{"compound": "In5P4As", "space_group": "Cm", "system": "Vac_In^{×} (site 3 of 5), calculated in a cell of 30 atoms", "method": "LDA", "remark": "doubtful", "total spin moment per cell [μB]": 1}
{"compound": "HfO2", "space_group": "P42/nmc", "method": "PW91", "remark": "doubtful: it includes the strain energy of another functional's geometry", "E_form [eV/atom]": -3.56, "lab value": "HfO2 (phase not stated): formation enthalpy = -271 kcal/mol (298 K)"}
{"compound": "portlandite CaH2O2", "system": "nanosheet, 2 monolayers", "method": "PET-OMat-S+D3(BJ) (machine-learned potential)", "cleaving energy [J/m2]": 0.60}
{"compound": "rock-salt indium(III) nitride(1 1 0) surface", "space_group": "Fm-3m", "system": "film thickness 11.5 Å", "method": "GGA-PBEsol", "electronic density of states near the Fermi level (within about 0.2 eV) [states/eV per atom]": 0.171}
{"compound": "orthorhombic germanium monosulfide", "space_group": "Pnma", "method": "HSE06@PBE", "calculated direct band gap [eV]": 1.814, "lab value": "smallest direct gap = 1.6 eV (single crystal, room-temperature absorption)"}
{"compound": "ZnCdS2(11-20) surface", "space_group": "P3m1", "system": "film thickness 3.9 Å", "method": "GGA-PBEsol", "E_vac − E_VBM [eV]": 6.25}
{"compound": "lithium metal (Li)", "space_group": "R-3m", "system": "Li_i^{×}, +2% biaxial (111) strain, 36-atom supercell, elemental reference states", "method": "GGA-PBEsol", "E_f [eV]": 0.68}
{"compound": "NbSeTe", "space_group": "P63mc", "system": "sheet, 3 layers", "method": "LDA", "electronic density of states near the Fermi level (within about 0.2 eV) [states/eV per atom]": 1.033}
{"compound": "SnHfO4", "space_group": "Cmmm", "method": "GGA-PBE", "calculated band gap [eV]": 2.36}
{"compound": "Si2GeSn(11-20) surface", "space_group": "R3m", "system": "H-passivated thin film, t = 6.2 Å", "method": "MS2", "E_vac − E_CBM [eV]": 3.15}
{"compound": "TaSi4C5", "space_group": "R3m", "system": "Si_C^{×} (site 5 of 5), calculated in a cell of 40 atoms", "method": "r²SCAN", "electronic density of states near the Fermi level (within about 0.4 eV) [states/eV per atom]": 0.208}
{"compound": "Ga2NP(1 0 0) surface", "space_group": "Pmn21", "system": "film thickness 5.2 Å", "method": "GGA-PBEsol", "mean nearest-neighbour distance [Å]": 1.997, "vertical distance between the film's topmost and bottommost nuclei [Å]": 4.283, "shortest interatomic distance [Å]": 1.853}